First-principles data

## Al1 Dy1 [Pbcm]
r2SCAN results
ω_p (E ∥ a): 1.6 eV
ħω_p,b: 2.1 eV
ħω_p,c: 2.9 eV

## Hf2 N3 Y1 [P-3m1]
r2SCAN results
Drude plasma frequency: 6.8 eV
rms Fermi velocity: 0.95 ×10⁶ m/s
density of states at the Fermi level for both spins: 0.25 per eV per atom
electron–phonon coupling constant λ: 0.59
electron-phonon coupling parameter for transport: 0.73
median phonon energy weighted by α_tr²F(ω)/ω: 24 meV

## Sc1 Sn1 Zn1 [P63/mmc]
r2SCAN results
ω_p (E ∥ a): 2.5 eV
ħω_p,c: 2.0 eV

## ErIr3B2 [P6/mmm]
r2SCAN results
Drude plasma frequency: 4.4 eV
rms Fermi velocity: 0.57 ×10⁶ m/s
density of states at the Fermi level for both spins: 0.30 per eV per atom
electron–phonon coupling constant λ: 1.08
electron-phonon coupling parameter for transport: 1.22
median phonon energy weighted by α_tr²F(ω)/ω: 6.8 meV

## In5 Mg6 Sr3 [Immm]
r2SCAN results
ω_p (E ∥ a): 3.8 eV
ħω_p,b: 3.9 eV
ħω_p,c: 2.3 eV

## CrZr2S4 [C2/m]
PBEsol results
ħω_p for each spin channel: 1.5 eV
DOS at E_F per spin channel: 0.30 per eV per atom
λ_ep in each spin channel: 0.67
spin-resolved λ_tr (either spin channel): 0.64

## Pd2Si [Pnma]
r2SCAN results
ω_p (E ∥ a): 4.6 eV
ħω_p,b: 4.5 eV
ħω_p,c: 3.6 eV
lab value: Pd2Si (P-62m): plasma energy = 2.8 eV (Drude fit to optical constants)

## N5 Nb4 [I4/m]
r2SCAN results
ω_p (E ∥ a): 2.9 eV
ħω_p,c: 7.7 eV

## Ga1 Ni2 Y2 [Immm]
r2SCAN results
ω_p (E ∥ a): 5.0 eV
ħω_p,b: 2.7 eV
ħω_p,c: 3.9 eV

## Ca2Ni7P4 [Pmn21]
PBEsol results
Drude plasma frequency: 1.9 eV
rms Fermi velocity: 0.18 ×10⁶ m/s
density of states at the Fermi level for both spins: 0.57 per eV per atom
electron–phonon coupling constant λ: 0.31
electron-phonon coupling parameter for transport: 0.31
median phonon energy weighted by α_tr²F(ω)/ω: 21 meV

## B4 Hf3 [Immm]
r2SCAN results
Drude plasma frequency: 4.4 eV
rms Fermi velocity: 0.61 ×10⁶ m/s
ω_log: 31 meV
root-mean-square phonon energy ħω_2 weighted by electron–phonon coupling: 46 meV
product λ⟨ω²⟩ of electron-phonon coupling strength and mean-square phonon energy: 530 meV²
phonon energy at which the cumulative electron-phonon coupling λ(ω) reaches half its total: 21 meV

## B1 Ru1 Sr1 [P4/nmm]
r2SCAN results
Drude plasma frequency: 3.5 eV
rms Fermi velocity: 0.45 ×10⁶ m/s
density of states at the Fermi level for both spins: 0.56 per eV per atom
electron–phonon coupling constant λ: 0.34
electron-phonon coupling parameter for transport: 0.28
median phonon energy weighted by α_tr²F(ω)/ω: 18 meV

## Cu1 Hf1 Sn1 [P63mc]
PBEsol+SOC results
Drude plasma frequency: 2.9 eV
rms Fermi velocity: 0.42 ×10⁶ m/s
ω_log: 12 meV
root-mean-square phonon energy ħω_2 weighted by electron–phonon coupling: 14 meV
product λ⟨ω²⟩ of electron-phonon coupling strength and mean-square phonon energy: 53 meV²
phonon energy at which the cumulative electron-phonon coupling λ(ω) reaches half its total: 12 meV

## permingeatite (Cu3SbSe4)
PBEsol+SOC results
ω_p (E ∥ a): 2.4 eV
ħω_p,c: 1.9 eV

## Ir2 Nd5 [C2/c]
r2SCAN results
Drude plasma frequency: 2.1 eV
rms Fermi velocity: 0.23 ×10⁶ m/s
ω_log: 7.0 meV
root-mean-square phonon energy ħω_2 weighted by electron–phonon coupling: 8.8 meV
product λ⟨ω²⟩ of electron-phonon coupling strength and mean-square phonon energy: 59 meV²
phonon energy at which the cumulative electron-phonon coupling λ(ω) reaches half its total: 7.2 meV

## bcc Mg
r2SCAN results
Drude plasma frequency: 8.3 eV
rms Fermi velocity: 1.23 ×10⁶ m/s
density of states at the Fermi level for both spins: 0.39 per eV per atom
electron–phonon coupling constant λ: 0.43
electron-phonon coupling parameter for transport: 0.41
median phonon energy weighted by α_tr²F(ω)/ω: 7.7 meV
lab value: Mg (hcp, P63/mmc): electron–phonon coupling constant = 0.29 (tunnelling, proximity tunnel effect)